Calculated properties

crystal & space group & functional & remark & result & measured \\
\hline
scandium zirconate & R-3, no. 148 & rigid-ion Morse (force field) & - & G_Hill 111.0 GPa; Hill-averaged Young's modulus 286.7 GPa; single-crystal elastic constant C11 387.5 GPa; single-crystal elastic constant C12 170.4 GPa; single-crystal elastic constant C13 172.2 GPa; single-crystal elastic constant C33 284.3 GPa & - \\
In4SbAsP2 & P-42m & PET-OMAD-S (machine-learned potential) & - & G_Hill 25.58 GPa; Hill-averaged Young's modulus 66.29 GPa; maximum zone-centre vibrational frequency of the computational cell 291.0 1/cm; In4AsP3–In4Sb3As mixing energy (P-43m endmembers as reference) 24.89 meV/atom; polycrystalline Poisson's ratio ν (Hill average) 0.296; hardness (Vickers, empirical estimate) 3.862 GPa & - \\
rock salt tin monotelluride & Fm-3m, no. 225 & PET-MAD-S 1.6 (machine-learned potential) & - & G_Hill 20.09 GPa; Hill-averaged Young's modulus 51.22 GPa; single-crystal elastic constant C11 100.3 GPa; single-crystal elastic constant C12 6.71 GPa; single-crystal elastic constant C44 10.46 GPa & shear modulus 19.7 GPa (ultrasonic pulse echo), Young's modulus 51.2 GPa (ultrasonic pulse echo), C11 112.5 GPa (298 K), C12 2.1 GPa (298 K), C44 9.7 GPa (rock salt, 293 K) \\
Cd2TeSe & P-4m2 & PBE & - & G_Hill 14.36 GPa; Hill-averaged Young's modulus 38.68 GPa; CdTe–CdSe mixing energy (F-43m endmembers as reference) 13.55 meV/atom; polycrystalline Poisson's ratio ν (Hill average) 0.347; polycrystalline P-wave velocity 3.367 km/s; transverse acoustic velocity v_T in polycrystalline form 1.629 km/s & - \\
Fe-Co-Au compound Fe2CoAu & Pmmm, no. 47 & MACE-MPA-0 (machine-learned potential) & doubtful: it relaxed to a cell whose proportions differ from the given one's by over 8% & G_Hill 41.53 GPa; Hill-averaged Young's modulus 114.4 GPa; polycrystalline Poisson's ratio ν (Hill average) 0.377; polycrystalline P-wave velocity 4.304 km/s; transverse acoustic velocity v_T in polycrystalline form 1.910 km/s; elastic Debye temperature θ_D 270.1 K & - \\
SiSbAsO7 & P63, no. 173 & SevenNet-0 (machine-learned potential) & - & G_Hill 28.89 GPa; Hill-averaged Young's modulus 74.34 GPa; maximum zone-centre vibrational frequency of the computational cell 963.2 1/cm; polycrystalline Poisson's ratio ν (Hill average) 0.286; polycrystalline P-wave velocity 4.990 km/s; transverse acoustic velocity v_T in polycrystalline form 2.730 km/s & - \\
WMo2Si6 (tungsten molybdenum silicide) & C222, no. 21 & PBEsol & doubtful & G_Hill 157.8 GPa; Hill-averaged Young's modulus 382.7 GPa; polycrystalline Poisson's ratio ν (Hill average) 0.212; polycrystalline P-wave velocity 7.584 km/s; transverse acoustic velocity v_T in polycrystalline form 4.582 km/s; elastic Debye temperature θ_D 635.6 K & - \\
ZnCd4S3Se2 & R3m, no. 160 & MACE-MPA-0 (machine-learned potential) & - & G_Hill 14.81 GPa; Hill-averaged Young's modulus 40.21 GPa; single-crystal elastic constant C11 70.13 GPa; single-crystal elastic constant C12 35.31 GPa; single-crystal elastic constant C13 32.09 GPa; single-crystal elastic constant C33 85.84 GPa & - \\
GaAlIn2Cd2O8 & R3m, no. 160 & MACE-MPA-0 (machine-learned potential) & - & G_Hill 40.21 GPa; Hill-averaged Young's modulus 110.1 GPa; single-crystal elastic constant C11 193.8 GPa; single-crystal elastic constant C12 104.5 GPa; single-crystal elastic constant C13 105.5 GPa; single-crystal elastic constant C33 252.4 GPa & - \\
In6SbAs4P & Cm & MACE-MPA-0+D3(BJ) (machine-learned potential) & - & G_Hill 21.71 GPa; Hill-averaged Young's modulus 57.83 GPa; maximum zone-centre vibrational frequency of the computational cell 309.7 1/cm; In3As2P–In3SbAs2 mixing energy (Cmc21 endmembers as reference) 4.617 meV/atom; polycrystalline Poisson's ratio ν (Hill average) 0.332; hardness (Vickers, empirical estimate) 3.279 GPa & - \\
HgZnSe2 (mercury zinc selenide) & P63mc, no. 186 & PBEsol & - & G_Hill 18.94 GPa; Hill-averaged Young's modulus 51.11 GPa; single-crystal elastic constant C11 78.81 GPa; single-crystal elastic constant C12 44.68 GPa; single-crystal elastic constant C13 40.35 GPa; single-crystal elastic constant C33 101.5 GPa & - \\
Y3InO6 (yttrium indium oxide) & Pc, no. 7 & PBEsol & - & G_Hill 63.66 GPa; Hill-averaged Young's modulus 168.2 GPa; maximum zone-centre vibrational frequency of the computational cell 568.8 1/cm; In2O3–Y2O3 mixing energy (Pbcn endmembers as reference) 11.77 meV/atom; polycrystalline Poisson's ratio ν (Hill average) 0.321; polycrystalline P-wave velocity 6.402 km/s & - \\
In2Ga6As6BiP & Imm2 & PET-MAD-S 1.6 (machine-learned potential) & - & G_Hill 34.50 GPa; Hill-averaged Young's modulus 86.57 GPa; maximum zone-centre vibrational frequency of the computational cell 300.5 1/cm; InGa3As3Bi–InGa3As3P mixing energy (Amm2 endmembers as reference) 8.314 meV/atom & - \\
Ta3NbP4 (tantalum niobium phosphide) & C2, no. 5 & PBE & - & G_Hill 121.1 GPa; Hill-averaged Young's modulus 302.6 GPa; maximum zone-centre vibrational frequency of the computational cell 404.8 1/cm; NbP–TaP mixing energy (I41md endmembers as reference) -1.259 meV/atom; polycrystalline Poisson's ratio ν (Hill average) 0.249; polycrystalline P-wave velocity 6.045 km/s & - \\
HfVO4 & P-421m & MACE-MPA-0 (machine-learned potential) & - & G_Hill 90.22 GPa; Hill-averaged Young's modulus 236.1 GPa; single-crystal elastic constant C11 261.5 GPa; single-crystal elastic constant C12 178.8 GPa; single-crystal elastic constant C13 151.5 GPa; single-crystal elastic constant C33 375.1 GPa & - \\
Ir5Co3Al8 & Amm2 & PET-OMat-S (machine-learned potential) & - & G_Hill 113.0 GPa; Hill-averaged Young's modulus 286.6 GPa & - \\
Ga3In3AsP5 & Cm, no. 8 & MACE-MPA-0 (machine-learned potential) & - & G_Hill 31.65 GPa; Hill-averaged Young's modulus 81.91 GPa; maximum zone-centre vibrational frequency of the computational cell 342.8 1/cm; InGaAs2–InGaP2 mixing energy (R3m endmembers as reference) 7.696 meV/atom & - \\
Pb3SnSeS3 & Pm-3m, no. 221 & LDA & doubtful & G_Hill 35.60 GPa; Hill-averaged Young's modulus 90.20 GPa; single-crystal elastic constant C11 160.6 GPa; single-crystal elastic constant C12 16.48 GPa; single-crystal elastic constant C44 21.26 GPa; polycrystalline Poisson's ratio ν (Hill average) 0.267 & - \\
Cs4HfZrBr12 (cesium hafnium zirconium bromide) & R-3m, no. 166 & PET-OMat-S+D3(BJ) (machine-learned potential) & - & G_Hill 5.86 GPa; Hill-averaged Young's modulus 15.40 GPa; single-crystal elastic constant C11 22.65 GPa; single-crystal elastic constant C12 9.93 GPa; single-crystal elastic constant C13 8.76 GPa; single-crystal elastic constant C33 24.06 GPa & - \\
Mg4AsBrCl4 & Amm2, no. 38 & r²SCAN & - & G_Hill 11.51 GPa; Hill-averaged Young's modulus 31.13 GPa; Mg4AsCl5–Mg4AsBr5 mixing energy (P-62m endmembers as reference) 0.430 meV/atom; polycrystalline Poisson's ratio ν (Hill average) 0.352; polycrystalline P-wave velocity 4.420 km/s; transverse acoustic velocity v_T in polycrystalline form 2.113 km/s & - \\
LaSi2TaO8 & I-4m2 & SevenNet-0 (machine-learned potential) & - & G_Hill 60.46 GPa; Hill-averaged Young's modulus 163.3 GPa; single-crystal elastic constant C11 319.9 GPa; single-crystal elastic constant C12 67.95 GPa; single-crystal elastic constant C13 124.9 GPa; single-crystal elastic constant C33 388.5 GPa & - \\
Fe3Co2Ni & P-3m1 & SevenNet-l3i5 (machine-learned potential) & - & G_Hill 49.86 GPa; Hill-averaged Young's modulus 125.2 GPa; single-crystal elastic constant C11 224.6 GPa; single-crystal elastic constant C12 44.52 GPa; single-crystal elastic constant C13 -9.61 GPa; single-crystal elastic constant C33 266.6 GPa & - \\
AlSb & F-43m & PBEsol & - & G_Hill 28.80 GPa; Hill-averaged Young's modulus 73.35 GPa; single-crystal elastic constant C11 80.58 GPa; single-crystal elastic constant C12 40.62 GPa; single-crystal elastic constant C44 36.80 GPa & shear modulus 31.9 GPa, Young's modulus 83 GPa (polycrystal, 298 K), C11 87.69 GPa (single crystal, 298 K), C12 44.3 GPa (300 K), C44 41.6 GPa (cubic ZnS structure) \\
cesium hexaiodoplatinate(IV) & Fm-3m, no. 225 & r²SCAN & - & G_Hill 5.79 GPa; Hill-averaged Young's modulus 14.65 GPa; single-crystal elastic constant C11 15.55 GPa; single-crystal elastic constant C12 7.75 GPa; single-crystal elastic constant C44 7.56 GPa; polycrystalline Poisson's ratio ν (Hill average) 0.264 & - \\
Ga4SbAs3 & P-43m & PET-OMat-S (machine-learned potential) & - & G_Hill 35.08 GPa; Hill-averaged Young's modulus 86.55 GPa; GaSb–GaAs mixing energy (F-43m endmembers as reference) 22.48 meV/atom; polycrystalline Poisson's ratio ν (Hill average) 0.234; hardness (Vickers, empirical estimate) 5.297 GPa; polycrystalline P-wave velocity 4.439 km/s & - \\
GaAlScLaO6 & R3, no. 146 & PBEsol & - & G_Hill 90.08 GPa; Hill-averaged Young's modulus 231.4 GPa; single-crystal elastic constant C11 336.6 GPa; single-crystal elastic constant C12 145.3 GPa; single-crystal elastic constant C13 96.97 GPa; single-crystal elastic constant C33 276.9 GPa & - \\
nickel & - & MACE-MPA-0 (machine-learned potential) & - & G_Hill 94.93 GPa; Hill-averaged Young's modulus 248.4 GPa; single-crystal elastic constant C11 290.1 GPa; single-crystal elastic constant C12 179.1 GPa; single-crystal elastic constant C44 136.0 GPa & shear modulus 76 GPa (typical value), Young's modulus 207 GPa, C11 245 GPa (single crystal, 300 K), C12 155 GPa (single crystal, mean of published measurements), C44 131.7 GPa (0 K) \\
Nb5VAs2 & P-4m2 & PET-OMAD-S (machine-learned potential) & - & G_Hill 79.65 GPa; Hill-averaged Young's modulus 206.4 GPa; maximum zone-centre vibrational frequency of the computational cell 267.4 1/cm; V3As–Nb3As mixing energy (Pm-3n endmembers as reference) 33.70 meV/atom & - \\
In3AlN4 (indium aluminum nitride) & Pmmm, no. 47 & PBE & - & G_Hill 107.4 GPa; Hill-averaged Young's modulus 267.7 GPa & - \\
Tc-Ni compound TcNi3 & Pm-3m, no. 221 & MACE-MPA-0 (machine-learned potential) & - & G_Hill 70.32 GPa; Hill-averaged Young's modulus 188.6 GPa; maximum zone-centre vibrational frequency of the computational cell 188.3 1/cm; enthalpy of mixing ΔH_mix with respect to pure Fm-3m technetium and Fm-3m nickel 138.3 meV/atom; polycrystalline Poisson's ratio ν (Hill average) 0.341; polycrystalline P-wave velocity 5.532 km/s & - \\
CaNiZnP2 (calcium nickel zinc phosphide) & I-4m2, no. 119 & PET-OMat-S (machine-learned potential) & - & G_Hill 28.20 GPa; Hill-averaged Young's modulus 74.79 GPa; single-crystal elastic constant C11 159.5 GPa; single-crystal elastic constant C12 44.18 GPa; single-crystal elastic constant C13 59.00 GPa; single-crystal elastic constant C33 65.22 GPa & - \\
Ga3Al5As4Sb4 & Pm, no. 6 & PET-MAD-S 1.6 (machine-learned potential) & - & G_Hill 33.13 GPa; Hill-averaged Young's modulus 83.50 GPa; maximum zone-centre vibrational frequency of the computational cell 365.6 1/cm; Ga2AsSb–Al2AsSb mixing energy (R3m endmembers as reference) 12.77 meV/atom; polycrystalline Poisson's ratio ν (Hill average) 0.260; hardness (Vickers, empirical estimate) 5.003 GPa & - \\